DFT results

1. RuLaSrBaO₆ in R3, +1.5% uniaxial strain along [11-20]: SCAN0 (remark: not the ground state) magnetic moment per atom 0.3 μB per atom
2. GaCuBe₂Se₄ in I4̄2m: r2SCAN electron effective mass 0.44 mₑ
3. PbMn₃ in P6₃/mmc: PBEsol+DMFT maximum long-time d-shell magnetic moment in the paramagnetic phase 2.182 μB, maximum equal-time d-shell moment 2.785 μB
4. Ba₄TeSeH₄ in Cmmm: PBEsol VRH shear modulus G 17.35 GPa, modulus of elasticity (Hill average) 44.74 GPa, max. Γ phonon freq. (computed cell) 869.3 cm⁻¹, ΔE_mix vs. I4/mmm Ba₂TeH₂ and I4/mmm Ba₂SeH₂ 10.98 meV per atom, isotropic Poisson ratio (VRH) 0.289, isotropic aggregate VP 3.370 km s⁻¹
5. ordered WS₀.₇₅Se₁.₂₅ in P3m1: PET-OMAD-S+D3(BJ) (machine-learned potential) (remark: without LO-TO splitting) top zone-centre optical mode 420 cm⁻¹
6. Ga2SiS in I-42d, +2% uniaxial strain along [100], other dimensions held: PBEsol (remark: without LO-TO splitting) top zone-centre optical mode 393 cm⁻¹
7. CuKH₂ in I4̄2d: rev-vdW-DF2 lowest optical-branch frequency at the BZ center (negative for an imaginary mode) 86.52 cm⁻¹
8. AlAgTa in Imma: EAM (force field) lowest optical-branch frequency at the BZ center (negative for an imaginary mode) -68.21 cm⁻¹
9. Nb₂HfTe₆ in P3̄1m: HSE06+D3(BJ) volume per atom 25 Å^3/atom
10. BiNiLa in F4̄3m: HISS+SOC bulk elastic modulus 79 GPa
11. CuPdSc in Cmcm: PBEsol ΔEf -0.6 eV/atom
12. cubic CeO₂, +0.75% uniaxial strain along [001]: r2SCAN lowest optical-branch frequency at the BZ center (negative for an imaginary mode) 267.2 cm⁻¹, Tr(κL)/3 at 300 K 13.68 W/mK, phonon thermal conductivity κph in the plane normal to c at 300 K 13.65 W/mK, lattice thermal conductivity in the c direction at 300 K 13.74 W/mK, isotopically pure lattice thermal conductivity κ_pure at 300 K, averaged over x, y and z 13.70 W/mK [experiment: unstrained CeO2 (Fm-3m): thermal conductivity = 10.8 W/(m K) (300 K), thermal conductivity = 11.5 W/(m K) (ceramic, 310.9 K, bulk density 6.20 g/cm3); unstrained CeO2 (cubic, Fm-3m): thermal conductivity = 12.1 W/(m K)]
13. Zn₂Cd₆SSe₇ in P3m1, +4.5% biaxial strain in the (0001) plane: rev-vdW-DF2 calculated lowest direct bandgap 0.436 eV
14. ordered AlP₀.₂Sb₀.₈ in I4̄, on the lattice of Ga5PSb4: r2SCAN mean distance to the closest neighbouring atom 2.515 Å, mean Al-site bond distance (CN = 4) 2.597 Å
15. ZrTe₂S₆ in C2/m, -3% biaxial strain in the (001) plane: PET-OMat-S+D3(BJ) (machine-learned potential) strain energy 9.419 meV per atom, average in-plane stress (tensile positive) -2.300 GPa
16. SnIn₂CdO₆ in R3: RS-DDH calculated band gap 3.1 eV
17. Al7P6As in R3m: r2SCAN lowest optical-branch frequency at the BZ center (negative for an imaginary mode) 54.07 cm⁻¹, Tr(κL)/3 at 300 K 58.13 W/mK, phonon thermal conductivity κph in the plane normal to c at 300 K 69.89 W/mK, lattice thermal conductivity in the c direction at 300 K 34.62 W/mK, isotopically pure lattice thermal conductivity κ_pure at 300 K, averaged over x, y and z 58.13 W/mK
18. ZnBeTeS in Cm: PBEsol low-frequency dielectric constant 10
19. Cu3Au-type CdPt₃, on the lattice of Pt3In: PBEsol density of states within about 0.2 eV of the Fermi energy 0.916 states/eV per atom, mean carrier speed at the Fermi energy 4.321 10⁵ m/s
20. YGe₂TaO₈ in I4̄m2: PBEsol elastic stiffness coefficient c13 131.6 GPa, elastic stiffness coefficient c33 452.5 GPa, elastic stiffness coefficient c44 78.60 GPa, isotropic Poisson ratio (VRH) 0.315, isotropic aggregate VP 6.998 km s⁻¹, speed of sound (shear waves, polycrystal) 3.634 km s⁻¹
21. InAgS₂ in P4̄m2: BEEF-vdW ΔEf -0.5 eV/atom
22. Hg₃Mg₂SeTe₄ in R3m, on the lattice of Mg2Hg3STe4: HSE06 calculated band gap 0.5 eV
23. Cu2MgSiS4 in Pc: r2SCAN+rVV10 volume per atom 18 Å^3/atom [experiment: Cu2MgSiS4 (Pmn21): volume = 18.83 Å³/atom (293 K, diffraction)]
24. CoMg in Pm-3m: PBEsol magnetic moment per atom 0.3 μB per atom